Calculated properties

compound	symmetry	case	theory	result	observed
cubic CsGeI3	Pm-3m, cubic	-	PBE	calculated smallest valence-to-conduction band gap at the same k-point 0.322 eV	CsGeI3 (R3m): band gap 1.53 eV
La4TiV2O12	P1, triclinic	-	r2SCAN	maximum spin magnetic moment on a single atom 0.950 μB	-
WS2	-	sheet, +0.5% uniaxial strain along a shortest lattice vector	GFN1-xTB (tight binding)	lowest zone-centre optic mode frequency (negative when imaginary) 306.9 cm⁻¹	-
BaPbZr2O6	Pmm2	+1% uniaxial strain along [010]	RPBE	calculated VBM–CBM gap 3.42 eV	-
Pt2NiGe2	Amm2, orthorhombic	+1% uniaxial strain along [100], other dimensions held	PBE	density of states N(E) averaged over approximately EF ± 0.2 eV 0.436 states/eV per atom; strain energy 1.194 meV/atom; σ_uniaxial (tensile > 0) 2.547 GPa	-
Ga5P2As3	Imm2	-1% uniaxial strain along [010]	HSE06@PBE	calculated smallest valence-to-conduction band gap at the same k-point 1.815 eV	unstrained GaAs0.6P0.4 (alloy, F-43m): band gap 1.91 eV (300 K)
MnSnN2	C2/m	-	MACE-MPA-0 (machine-learned potential)	formation enthalpy 0.24 eV per atom	-
Sn3PtSe8	P-3m1, trigonal	+0.8% biaxial strain in the (0001) plane	r²SCAN+rVV10	length of lattice vector a 3.832 angstrom; c-axis length 23.82 angstrom; theoretical density 6.485 g/cm^3; avg. NN distance rNN 2.673 angstrom; minimum distance from Sn to its nearest neighbors 2.717 angstrom; d_max from Sn to its first coordination shell 2.718 angstrom	-
W3N8	Cmmm, orthorhombic	+0.5% biaxial strain in the (100) plane	PBE	calculated VBM–CBM gap 0.00 eV	-
HfZrNbN3	Imm2, orthorhombic	+0.75% biaxial strain in the (100) plane	PBE	average volume per atom 11.7 Å³/atom	-
PbSi3C2Ge2	Cmm2, orthorhombic	at 5 GPa	GFN1-xTB (tight binding)	average volume per atom 16.6 Å³/atom	-
ZrHf2O6	C222	-	MACE-MPA-0 (machine-learned potential)	formation enthalpy -3.35 eV per atom	-